First-principles data

PBEsol predicts that AlB2-type HfB2 (P6/mmm) has a cell parameter a of 3.125 angstrom, a unit-cell edge length c of 3.451 angstrom, a ρ$_{calc}$ of 11.38 g/cm3, a mean NN distance of 2.035 angstrom and an average distance from Hf to its 12 nearest neighbors of 2.497 angstrom. When it is measured, a = 3.142, c = 3.476 Å (hexagonal) and the density is 11.2 g/cm³ (ceramic, bulk density).
HSE06@PBE predicts that rocksalt silver bromide (Fm$\bar{3}$m, no. 225) has a calculated E$_{g}$ of 1.94 eV. Measurements on it find a band gap of 2.5 eV (powder, UV-vis diffuse reflectance).
PBEsol predicts that B2 RhY (Pm$\bar{3}$m, no. 221) has a single-crystal elastic constant C44 of 40.84 GPa, a Poisson's ratio ν$_{H}$ in the Hill approximation of 0.359, a polycrystalline longitudinal sound velocity of 4.570 km s⁻¹, a transverse elastic wave velocity in the polycrystal of 2.146 km s⁻¹ and a Debye temperature derived from elastic moduli of 267.9 K.
PBEsol gives hcp cadmium (+1.6% [0001] uniaxial strain, lateral dimensions fixed) a calculated E$_{g}$ of 0.00 eV. Measurements on unstrained Cd (P63/mmc) find a band gap of 0 eV (a metal, no gap).
PBEsol gives lithium arsenide (P6$_{3}$/mmc, no. 194) (uniaxial strain ∥ [0001]: +2%) a cell parameter a of 4.354 angstrom, a unit-cell edge length c of 7.933 angstrom, a ρ$_{calc}$ of 2.441 g/cm3, a mean NN distance of 2.566 angstrom, a distance from lithium to the closest atom in its first coordination shell of 2.514 angstrom and a first-shell Li bond distance (max.) of 2.853 angstrom. When unstrained Li3As (Na3As type, P63/mmc) is measured, a = 4.39, c = 7.81 Å. When unstrained Li3As (hexagonal, P63/mmc) is measured, the density is 2.42 g/cm³ (calculated density).
AM05 predicts that YPt$_{5}$ (P6/mmm, no. 191) has a D(E) averaged from about 0.2 eV below to about 0.2 eV above E$_{F}$ of 0.680 states/eV per atom.
PBEsol gives PtS (P42/mmc) (-2.25% uniaxial strain along [001]) an electron band mass of 1.12 mₑ.
LDA predicts that AlB2-type scandium diboride has a D(E) averaged from about 0.2 eV below to about 0.2 eV above E$_{F}$ of 0.305 states/eV per atom and an average v$_{F}$ of 6.046 10⁵ m/s.